Calculated properties

| compound | space group | system | expt. | method | calculated energy gap [eV] |
|---|---|---|---|---|---|
| Mg$_{2}$NaKAs$_{2}$ | P4mm | - | - | GW (G0W0 from LDA) | 1.53 |
| diamond (carbon) | - | biaxial ε$_{∥}$ = +3%, (110) plane | unstrained C (diamond, Fd-3m): band gap 5.6 eV | GW (G0W0 from PBE) | 5.16 |
| Cs4As3Cl3 | Cm | -2% biaxial strain in the (001) plane | - | PBE+D3 | 0.37 |
| GaSbO4 | P3121 | - | - | PBE+D3(BJ) | 1.93 |
| ScInO3 | R3c | - | - | DFT-HSE06 | 4.42 |
| defect chalcopyrite zinc indium telluride | - | under 1.5 GPa pressure | ZnIn2Te4 (I-4) at ambient pressure: band gap 1.4 eV (roughly, a direct gap, at an unstated temperature, by optical absorption) | HSE06@PBE | 1.56 |
| ZrTiO4 | Cmmm | - | ZrTiO4 (alloy, Pbcn): band gap 3.65 eV (diffuse reflectance at room temperature) | mBJ | 3.04 |
| Ba$_{2}$OCl$_{2}$ | Cmmm | - | - | HSE06@PBE | 4.51 |